{"formula": "NbSnSSe3", "sg": "P3m1", "xc": "LDA", "remark": "doubtful: it includes the strain energy of another functional's geometry", "enthalpy of formation [eV atom⁻¹]": -0.51}
{"formula": "InLiCs₂Cl₆", "sg": "Fm3̄m", "xc": "r²SCAN", "mean atomic volume [Å³ per atom]": 27.5, "experiment": "InLiCs2Cl6 (R-3m): volume = 28.02 Å³/atom (diffraction)"}
{"formula": "AlB2-type chromium diboride", "xc": "TM", "near-Fermi-level density of states (DOS, window half-width ≈ 0.4 eV) [states/eV per atom]": 0.572, "spin polarisation near the Fermi level [%]": 43.76, "largest local spin magnetic moment μ_spin [μ_B]": 1.557, "experiment": "ordered moment = 0.5 μB (for Cr, in a cycloidal order, by neutron scattering, on a very thin sample)"}
{"formula": "K2CoF2Br2", "sg": "C2/m", "case": "+2% biaxial strain in the (001) plane", "xc": "r2SCAN+rVV10", "remark": "doubtful: the cell isn't fully relaxed", "magnetization M [μB/atom]": 0.43}